formula & symmetry & system & observed & method & remark & volume per atom [Å³ per atom] \\
\hline
B1 LuS & - & - & volume = 19.12 Å³/atom (diffraction) & PET-OMAD-S (machine-learned potential) & - & 18.8 \\
ZnTe & R3m, no. 160 & - & ZnTe (F-43m): volume = 28.08 Å³/atom (diffraction) & LDA & - & 27.1 \\
α-ZrSi & Pnma, no. 62 & - & volume = 17.41 Å³/atom (diffraction) & PET-OMAD-S (machine-learned potential) & - & 17.3 \\
Ag & Fm$\bar{3}$m, no. 225 & (001) plane strained biaxially by +1.5% & unstrained Ag (Fm-3m): volume = 17.06 Å³/atom (diffraction) & PBEsol+SOC & doubtful: the k-mesh, or the interpolation on it, may be too coarse & 16.7 \\
CaF2 & Fm-3m & - & volume = 13.59 Å³/atom (298 K, diffraction) & PBEsol & - & 13.3 \\
cubic Na$_2$S & - & pressure: 8 GPa & Na2S (Fm-3m) at ambient pressure: volume = 23.39 Å³/atom (diffraction) & PBEsol & - & 19.1 \\
cubic BAs & F-43m & - & volume = 13.63 Å³/atom (diffraction) & optB88-vdW & - & 14.1 \\
Sn2CuIn & P-6m2 & - & - & PET-OMAD-S (machine-learned potential) & - & 22.6 \\